Task: estimate the HSE06@PBE result for CdHg2Te3 [C2, #5] (-1.2% isotropic strain within the (001) plane).
Answer: calculated E_g 1.09 eV

Task: estimate the RPBE result for SnRh2Mn [Fm-3m, #225] (lattice parameters set to MnRh2Ge values).
Answer: calculated E_g 0.00 eV

Q: What does r2SCAN give for nickel phosphorus trisulfide [C2/m, #12]?
A: The calculated E_g is 1.34 eV.
Measurements on NiPS3 (C2/m) find a band gap of 1.8 eV (monoclinic layered, single crystal, spectroscopic ellipsometry).

Task: estimate the HSE06 result for AlInCu2O4 [P-3m1, #164].
Answer: calculated E_g 2.03 eV

Task: estimate the PBEsol result for zinc silicon nitride [P3m1, #156] (+0.75% isotropic strain within the (0001) plane).
Answer: calculated E_g 0.72 eV

Q: What does GLLB-SC give for ScAuO2 [P6_3/mmc, #194] (+3% isotropic strain within the (0001) plane)?
A: The calculated E_g is 3.73 eV.

Task: estimate the PBEsol result for HgPb3S4 [R-3m, #166].
Answer: calculated E_g 0.48 eV

Task: estimate the HSE06@PBE result for CdZn2S2Te [Imm2].
Answer: calculated E_g 1.22 eV

Q: What does r2SCAN give for cadmium metastannate [Pnma, #62]?
A: The calculated E_g is 1.58 eV.
Experimentally, it has an optical gap of 3.0 eV (at an unstated temperature).

Q: What does vdW-DF-cx give for PbBa3O [Pm-3m, #221] (lattice parameters set to Sr3PbO values)?
A: The calculated E_g is 0.00 eV.

Q: What does r2SCAN give for Zr2PbBaO6 [Pmm2, #25] (ε_[010] = -1%, uniaxial)?
A: The calculated E_g is 3.95 eV.

Task: estimate the HSE06@PBE result for a two-dimensional (2D) nanosheet of ZrHfSiGeTe8 (uniaxial Δa/a_0 = +2% at fixed transverse dimensions, with a the shortest lattice vector).
Answer: calculated E_g 1.35 eV